Simulation summary

compound, space group, system, functional, remark, result, expt.
CaC2, "I4/mmm, tetragonal", "neutral vacant calcium site, supercell of 48 atoms, under calcium-rich conditions", PET-OMat-S+D3(BJ) (machine-learned potential), -, formation energy 6.27 eV, -
cubic CsI, -, -, HSE06, -, theoretical band gap 4.67 eV, "band gap 6.1 eV (CsCl type, mostly low-temperature values)"
AgW3, "Fm-3m, cubic", -, r2SCAN, doubtful: it includes the strain energy of another functional's geometry, energy of mixing from W and Ag in the Im-3m structure 722.9 meV/atom, -
Nb2VCN2, "I4/mmm, tetragonal", "(001) face, 6.7 Å thick film", PBE, -, density of states within about 0.2 eV of the Fermi level 0.624 states/eV per atom, -
GaAlPSb, "R3m, rhombohedral", "(11-20) face, 8.3 Å thick film", r2SCAN, -, electron affinity 4.06 eV, -
Mg3ZnO4, "R-3m, rhombohedral", "neutral vacant oxygen site (next to 3 Mg and 3 Zn), 32-atom simulation cell", HSE06+D3(BJ), -, theoretical widest gap near the Fermi level 2.976 eV; theoretical gap between filled and empty levels 2.976 eV, -
YBCO (YBa2Cu3O7), -, "Cl substituting for O (site 3 of 4), 7.14% Cl", WC, doubtful, density of states within about 0.4 eV of the Fermi level 0.346 states/eV per atom, -
PbCaRu2O6, I-42m, -, MACE-MPA-0 (machine-learned potential), -, volume 12.3 Å³/atom, -
NiFe, -, "(110) slab, slab thickness ca. 9 Å, Miller indices {100} in the underlying cubic lattice, Ru substitution at the outermost Fe positions", PBEsol, doubtful, density of states within about 0.2 eV of the Fermi level 1.269 states/eV per atom, -
InTe, "P-6m2, hexagonal", -, LDA (VWN), -, theoretical band gap 0.15 eV, "InTe (tetragonal TlSe-type, I4/mcm): band gap 0.4 eV (77 K, scanning tunnelling spectroscopy)"
NaMgF3, Pnma, "(001) surface, 5.4 Å film", r2SCAN+rVV10, -, surface energy 0.85 J/m2, -
WC-type NbN, -, -, PBE, -, density of states within about 0.2 eV of the Fermi level 0.114 states/eV per atom, -
In3Ga2AlP6, P1, "Cd substituting for In (site 1 of 2), 1 in 9", PBEsol, -, substitution energy 1.01 eV, -
In2Ge2O7, "Fd-3m, cubic", "neutral vacant oxygen site (4-fold site), 44-atom supercell, referenced to the pure elements", LDA, -, formation energy 4.64 eV, -
WGe2, I4/mmm, "(100) surface, 6.7 Å film", PBE, -, mean distance to the nearest neighbour 2.646 Å; distance between the film's outermost nuclei 5.192 Å; shortest distance between two atoms 2.600 Å, -
HfTiSiGe, Pm, "(010) surface, 5.5 Å film", PBEsol, doubtful, density of states within about 0.2 eV of the Fermi level 0.425 states/eV per atom, -